DFT results

formula	space group	system	functional	remark	result	lab value
monoclinic ZrHfN₂	C2/m	[001] axis strained uniaxially by +3%	DFT-PBE	-	lattice parameter a 12.28 Å; b 3.154 Å; unit cell dimension c 5.668 Å; crystal density 10.15 g/cm3; average nearest-neighbor distance 2.275 Å; shortest N nearest-neighbour distance 2.266 Å	-
L10 ZnPt	-	under biaxial strain of -0.5% in the (001) plane	DFT-PBE	-	ε⊥ (normal to the (001) plane) 0.779 %	-
wurtzite cadmium(II) selenide	P6₃mc	[0001] axis strained uniaxially by +2%	SCAN	doubtful: the differences between the cells may be largely numerical noise or rounding	lowest zone-centre optic mode frequency (negative when imaginary) 34.61 cm-1	-
trigonal Mo₄WZrN₆	P3m1	[11̄00] axis strained uniaxially by -3%	CHGNet 0.3.0 (machine-learned potential)	-	energy difference ΔE with respect to the unstrained lattice 5.352 meV per atom; applied uniaxial stress (σ > 0 for tension) -5.861 GPa	-
monoclinic Ag₄ClI₃	Cm	P = 0.5 GPa	mBJ	-	calculated lowest direct bandgap 2.661 eV	-
K2RbSbCl6	Fm-3m	-	PET-MAD-S 1.6 (machine-learned potential)	-	volume 36.7 Å³/atom	-
monoclinic TaHfC₂	P2/m	-	MACE-MPA-0 (machine-learned potential)	-	lowest zone-centre optic mode frequency (negative when imaginary) 102.0 cm-1	-
hexagonal AgBGe	P6₃/mmc	-	rev-vdW-DF2	-	mean density of states in a window of roughly ±0.2 eV centred on EF 0.154 states/eV per atom	-
BeCo2Si	Fm-3m	-	DFT-PBEsol	-	volume 9.3 Å³/atom	-
orthorhombic diniobium pentoxide (Nb₂O₅)	Cmmm	[001] axis strained uniaxially by +2%	DFT-r2SCAN	doubtful	conduction-band effective mass 0.43 m_0	Nb2O5 (α): electron mass = 4 m_e (oxygen-deficient, n-type, Seebeck effect)
monoclinic SnGe₇Se₅Te₃	Pm	under biaxial strain of +3% in the (001) plane	rev-vdW-DF2	-	lattice parameter a 9.087 Å; b 4.185 Å; unit cell dimension c 12.24 Å; crystal density 5.400 g/cm3; average nearest-neighbor distance 2.654 Å; shortest Se nearest-neighbour distance 2.557 Å	-
rhombohedral ErLaPAs	R3m	[0001] axis strained uniaxially by +1.5%	DFT-r2SCAN	-	total magnetic moment per atom 0.73 μB/atom	-
tetragonal elemental iron (Fe)	I4/mmm	under biaxial strain of +1% in the (001) plane	vdW-DF-C09	-	total magnetic moment per atom 0.00 μB/atom	Fe (bct, I4/mmm): saturation moment per atom = 2.2 μB (40 K, 0.8 nm film on MgO(001), Au capped, polarised neutron reflection)
orthorhombic SbTaSe₄	Cmmm	-	MACE-MPA-0 (machine-learned potential)	-	heat of formation -0.33 eV per atom	-
monoclinic Sn₂CGe	Cm	-	DFT-PBE	-	heat of formation 0.56 eV per atom	-
alpha-aluminum trihydride	-	[0001] axis strained uniaxially by +2%	GW (G0W0@PBE)	-	calculated lowest direct bandgap 4.176 eV	unstrained AlH3 (R-3c): optical gap = 3.72 eV (powder, UV-vis diffuse reflectance absorption edge)